{"compound": "CsMo2I2Br5", "space_group": "I-42d", "method": "r²SCAN+U+rVV10", "net spin moment [μ_B/atom]": 0.00}
{"compound": "Fe2VF6", "space_group": "P42/mnm", "system": "element: V", "method": "r²SCAN+U+V (U and V by linear response)", "maximum local magnetic moment (r2SCAN+U+V) [μB]": 3.48}
{"compound": "ZrNbP", "space_group": "Pnma", "method": "DFT (PBE)", "ΔHf [eV per atom]": -1.12}
{"compound": "Li6Mn3Sn5O16", "space_group": "Pc", "system": "gap: HSE06, wavelength: 589, thickness: 500", "method": "r²SCAN+U with independent particles and HSE06's gap", "polarization anisotropy of the absorption onset [eV]": 1.01, "optical absorption coefficient α at 589 nm [per μm]": 0.15, "photovoltaic efficiency limit for an absorber thickness of 500 nm [%]": 7.8, "high-frequency dielectric constant ε∞ in the independent-particle approximation": 3.48}
{"compound": "CrPt6Ge", "space_group": "I-42m", "method": "DFT (PBE)", "volume per atom [Å^3/atom]": 15.3}
{"compound": "Cs3NbSn3Sb2", "space_group": "Cmcm", "method": "r2SCAN meta-GGA", "volume per atom [Å^3/atom]": 42.1}
{"compound": "LuY2BiO6", "space_group": "R3", "method": "HSE06 hybrid DFT", "volume per atom [Å^3/atom]": 14.7}
{"compound": "Sr2AuN", "space_group": "Cmcm", "method": "r2SCAN meta-GGA", "ΔHf [eV per atom]": -0.75}
{"compound": "CsFeO2", "space_group": "Cc", "system": "transition: Curie", "method": "r²SCAN linear response", "mean-field TC from linear-response exchange parameters [K]": 1634, "paramagnetic Curie temperature θp from linear-response theory [K]": -1556, "energy width of the spin-wave dispersion from a linear-response (LR) calculation [meV]": 187}
{"compound": "Ba3Lu2O5Cl2", "space_group": "I4/mmm", "method": "HSE06 hybrid DFT", "theoretical min. direct gap [eV]": 5.13}
{"compound": "Na6O(SO4)2", "space_group": "Fm-3m", "method": "r2SCAN meta-GGA", "volume per atom [Å^3/atom]": 13.1}
{"compound": "CaGaGeH", "space_group": "P3m1", "method": "DFT (PBE)", "ΔHf [eV per atom]": -0.43}
{"compound": "Ba2SrInO", "space_group": "P4/mmm", "method": "r²SCAN+rVV10", "volume per atom [Å^3/atom]": 31.1}
{"compound": "KNiCoF6", "space_group": "P2/m", "method": "r²SCAN+U", "maximum local magnetic moment [μB]": 3.09, "saturation magnetisation μ_0M_s [T]": 0.00, "min(E_non-FM) − EFM [meV per magnetic atom]": -133}
{"compound": "tungsten(VI) oxide (WO3)", "space_group": "P212121", "experiment": "WO3 (phase not stated): band gap = 2.8 eV (orthorhombic)", "method": "HSE06 hybrid DFT", "theoretical band gap [eV]": 3.43}
{"compound": "NaCrTcO4", "space_group": "Pm", "method": "r²SCAN+U", "ΔHf [eV per atom]": -2.04}
{"compound": "LaNi2Al3", "space_group": "Cmcm", "experiment": "volume = 17.06 Å³/atom (diffraction)", "method": "r2SCAN meta-GGA", "volume per atom [Å^3/atom]": 17.4}
{"compound": "LiCo6Si4P2", "space_group": "P6/mmm", "method": "DFT (PBE)", "ΔHf [eV per atom]": -0.51}
{"compound": "LiMn5Au3", "space_group": "Amm2", "method": "r2SCAN meta-GGA", "ρ_calc [g/cc]": 10.33, "cohesive energy Ec [eV per atom]": 3.45, "electronic DOS g(EF) [per eV per atom]": 0.225}
{"compound": "Cs2CuVS4", "space_group": "Fddd", "method": "DFT (PBE)", "net spin moment [μ_B/atom]": 0.00}
{"compound": "tantala (Ta2O5)", "space_group": "I-4m2", "experiment": "Ta2O5 (phase not stated): density = 8.2 g/cm³ (printed as specific gravity); Ta2O5 (rhombic): cohesive energy = 7.1745 eV per atom (0 K)", "method": "r2SCAN meta-GGA", "ρ_calc [g/cc]": 7.55, "energy above the convex hull of competing phases [meV atom⁻¹]": 61, "cohesive energy Ec [eV per atom]": 7.33}
{"compound": "YMnAl", "space_group": "R-3m", "method": "r2SCAN meta-GGA", "remark": "the magnetic order is undecided", "net spin moment [μ_B/atom]": 0.00}
{"compound": "K2Li14Zr3O14", "space_group": "Immm", "method": "G₀W₀@r²SCAN, before the exciton", "theoretical G0W0 band gap without excitonic effects [eV]": 7.20}
{"compound": "Fe3Ge", "space_group": "Pm-3m", "method": "DFT (PBE)", "ρ_calc [g/cc]": 8.29, "energy above the convex hull of competing phases [meV atom⁻¹]": 5, "cohesive energy Ec [eV per atom]": 4.71, "electronic DOS g(EF) [per eV per atom]": 0.71}